Calculated properties

[r2SCAN+D4] ThSbTe [#71]: net magnetization = 0.00 Bohr magnetons per atom
[DFT (PBEsol)] Dy-Rh-Bi compound DyRhBi [#62]: fully quasi-harmonic average linear thermal expansivity at 300 K using the PBEsol functional = 12.8 10⁻⁶/K, fraction of the positive thermal expansion canceled by negative-Grüneisen modes at 300 K (PBEsol) = 0.0 %
[DFT (PBEsol)] CsTaB₂O₆ [#38]: net magnetization = 0.00 Bohr magnetons per atom
[vdW-DF-cx] B2 lithium auride: formation energy = -0.49 eV/atom
[DFT (r2SCAN)] Zr-Au compound Zr₂Au [#139]: ρ = 9.93 g cm⁻³, decomposition energy (negative if stable) = -2 meV/atom, atomisation energy per atom = 5.39 eV/atom, total density of states (TDOS) at EF = 0.42 per eV per atom
[DFT (r2SCAN)] TlTeO₂F [#8]: electronic part of the relative permittivity at the r²SCAN level = 4.07
[phonons alone in r2SCAN, at 300 K] Cr3Si-type Nb₃Sb: electron mean free path λ at 300 K (r2SCAN) = 5.1 nm
[DFT (r2SCAN)] Cu₂BeSiO₄ [#21]: ρ = 4.50 g cm⁻³, atomisation energy per atom = 5.42 eV/atom
[r2SCAN+rVV10] Na3PbSb3Te7 [R3]: largest principal effective mass of holes = 0.69 m_e, splitting between the top two valence bands at the VBM = 0.46 eV, minimum CB to CB+1 separation ΔE_min around the CBM = 0.08 eV, minimum energy spacing between the highest and second-highest valence bands near the band edge = 0.14 eV, n-type Fermi surface complexity factor Nv*K* = 19.8
[DFT (r2SCAN)] MgCu2-type CaAl₂: average volume per atom = 21.1 A^3/atom [lab value: volume 21.49 Å³/atom (diffraction)]
[DFT (r2SCAN)] Li₄Ca₃(CO₃)₅ [#155]: net magnetization = 0.00 Bohr magnetons per atom
[r2SCAN+D4] cooperite (platinum(II) sulfide): net magnetization = 0.00 Bohr magnetons per atom
[DFT (r2SCAN)] half-Heusler HfPtGe: net magnetization = 0.00 Bohr magnetons per atom
[hybrid DFT (HSE06)] Rb2KBiF6 [C2/m]: net magnetization = 0.00 Bohr magnetons per atom
[DFT (PBEsol)] Ru-Os-Au-Al compound RuOsAu₃Al₃ [#99]: formation energy = -0.41 eV/atom
[r2SCAN+rVV10] Cs₂Si₂Se₅ [#15]: ρ = 4.01 g cm⁻³, decomposition energy (negative if stable) = 58 meV/atom, atomisation energy per atom = 3.69 eV/atom
[DFT (r2SCAN)] scandium titanium rhodium phosphide ScTiRh₅P₂ [#123]: bandwidth of hyperbolic dispersion = 0.00 eV, C* = 1, CIELAB L* = 82, a* = 1, b* = 0.00, minimum ħω_p over polarizations = 2.87 eV
[r2SCAN+rVV10, for the best-conducting or the mean polarisation] BaMg2CoH8 [P-3m1]: energy of the lowest-lying plasmon mode for the most conducting or the mean polarization = 1.65 eV
[DFT (r2SCAN)] Sr₃NbSb₃O [#62]: formation energy = -1.43 eV/atom
[r2SCAN+rVV10, for the best-conducting or the mean polarisation] Ac₄BiSb₃O₄ [#25]: energy of the lowest-lying plasmon mode for the most conducting or the mean polarization = 3.66 eV
[r2SCAN+rVV10] sodium silver arsenide Na₂AgAs [#63] (remark: without LO-TO splitting): highest-frequency Γ mode without LO–TO splitting = 247 cm⁻¹
[HSE06+D3] thallium oxychloride [#59]: average volume per atom = 20.3 A^3/atom
[DFT (r2SCAN)] lanthanum zirconium tantalum oxide LaZrTaO₆ [#150]: electronic part of the relative permittivity at the r²SCAN level = 4.41
[r2SCAN+rVV10] HgTi2Si2N5 [P-6m2]: formation energy = -1.31 eV/atom
[hybrid DFT (HSE06)] strontium zirconium oxide Sr₃Zr₂O₇ [#139]: calculated lowest direct bandgap = 5.03 eV
[r2SCAN+rVV10] C1b MnCoSb: average volume per atom = 16.4 A^3/atom
[hybrid DFT (HSE06)] TlSe-type thallium indium diselenide: calculated lowest direct bandgap = 1.10 eV [lab value: smallest direct gap 1.36 eV (TlSe type, single crystal, forbidden direct transition fit, optical absorption)]
[DFT (r2SCAN)] niobium gold boride NbAuB [#63]: ρ = 12.38 g cm⁻³, atomisation energy per atom = 5.85 eV/atom, total density of states (TDOS) at EF = 0.314 per eV per atom
[DFT (r2SCAN)] NaGaOSe [R3m]: net magnetization = 0.00 Bohr magnetons per atom
[r2SCAN+rVV10] NaNbO₂F₂ [#36], no spin: average volume per atom = 13.5 A^3/atom
[r2SCAN+rVV10, for one domain at 0 K] SrGeP₂Se₆ [#4]: magnitude of d33 along [001] = 0.0 pC/N
[DFT (PBEsol)] La-Ir-In-Ga compound LaIr₂In₆Ga₃ [#191]: formation energy = -0.35 eV/atom